First-principles data

- TiTaFeCo in F-43m, -2% biaxial strain in the (001) plane: DFT (PBEsol) volume 13 Å³ per atom
- BNH2 in P43212: PET-MAD-S 1.6+D3(BJ) (machine-learned potential) volume 9 Å³ per atom [lab value: volume 10.14 Å³/atom (diffraction)]
- CaO4Pu in R-3m: r2SCAN meta-GGA volume 13 Å³ per atom
- Ag2LiSbS4 in I-42m: PET-OMAD-S+D3(BJ) (machine-learned potential) volume 22 Å³ per atom
- NbS2Se4Sn2 in P3m1, (0001)-plane biaxial strain: +1.2%: r²SCAN+D3(BJ) volume 24 Å³ per atom
- Al5Co2Ni in I4mm, +1.2% strain applied along the [100] axis: r2SCAN meta-GGA volume 12 Å³ per atom
- Hf4MoSi3 in I4/mcm, (110)-plane biaxial strain: +0.8%: SevenNet-0 (machine-learned potential) volume 17 Å³ per atom
- BaAg2SiO3Se in Cmm2, +1% biaxial strain in the (100) plane: PET-MAD-S 1.6 (machine-learned potential) volume 18 Å³ per atom
- NiAl3 in Pmmm, +0.8% biaxial strain in the (001) plane: PET-OMAD-S (machine-learned potential) volume 14 Å³ per atom
- Ta3Zr3VBi2 in P-62m: DFT (PBEsol) volume 20 Å³ per atom
- MoRh in Pmma: HSE06 hybrid DFT volume 14 Å³ per atom
- CuGeTm in P63mc, +2.4% strain applied along the [11-20] axis: SevenNet-0 (machine-learned potential) volume 18 Å³ per atom